{"compound": "NbHfK₂O₆", "space_group": "Fm3̄m", "method": "hybrid DFT (HSE06)", "remark": "doubtful: it includes the strain energy of another functional's geometry", "formation energy [eV per atom]": -2.50}
{"compound": "CaBa₂SbBr₂Cl", "space_group": "P4/mmm", "method": "MS1", "formation energy [eV per atom]": -1.93}
{"compound": "GeS2", "space_group": "P63/mmc", "method": "rev-vdW-DF2", "formation energy [eV per atom]": -0.02, "observed": "GeS2 (P21/c): formation enthalpy = -125 kJ/mol (at 298 K, by fluorine bomb calorimetry)"}
{"compound": "In₆AgBa", "space_group": "P4/mmm", "method": "optB88-vdW", "formation energy [eV per atom]": -0.25}
{"compound": "Ag₂PtPdSr₂Ge₄", "space_group": "C222", "method": "r2SCAN+rVV10", "remark": "doubtful: it includes the strain energy of another functional's geometry", "formation energy [eV per atom]": -0.55}
{"compound": "ZnPt₂CaSr", "space_group": "Imm2", "method": "r2SCAN+rVV10", "formation energy [eV per atom]": -0.85}
{"compound": "LiGaC", "space_group": "F-43m", "method": "DFT-PBEsol", "formation energy [eV per atom]": 0.10}
{"compound": "RuWSiGe₃", "space_group": "Cm", "method": "DFT-PBEsol", "formation energy [eV per atom]": -0.11}
{"compound": "TaAg₃Te₄", "space_group": "P4̄3m", "method": "PET-OMat-S (machine-learned potential)", "formation energy [eV per atom]": -0.25}
{"compound": "NbTlNa₂O₄", "space_group": "I4̄2m", "method": "r2SCAN+D3(BJ)", "formation energy [eV per atom]": -2.16}
{"compound": "Sr₃Ra₃Te₂O₄", "space_group": "P1̄", "method": "DFT-PBEsol", "formation energy [eV per atom]": -2.18}
{"compound": "magnesium nitride chloride", "space_group": "R3̄m", "method": "optB88-vdW", "remark": "doubtful: it includes the strain energy of another functional's geometry", "formation energy [eV per atom]": -1.43}
{"compound": "ordered ZrVSn₀.₇₅Ge₀.₂₅", "space_group": "I4mm", "method": "DFT (r2SCAN)", "formation energy [eV per atom]": -0.44}
{"compound": "ordered In₀.₅Al₀.₅P₀.₂₅Sb₀.₇₅", "space_group": "P3m1", "method": "DFT (r2SCAN)", "formation energy [eV per atom]": -0.27}
{"compound": "GaMn₃", "space_group": "Fm3̄m", "method": "PET-OMat-S (machine-learned potential)", "formation energy [eV per atom]": -0.07}
{"compound": "ordered Sn₀.₅Ge₀.₅SSe", "space_group": "C2", "method": "DFT (r2SCAN)", "remark": "doubtful: it includes the strain energy of another functional's geometry", "formation energy [eV per atom]": -0.10}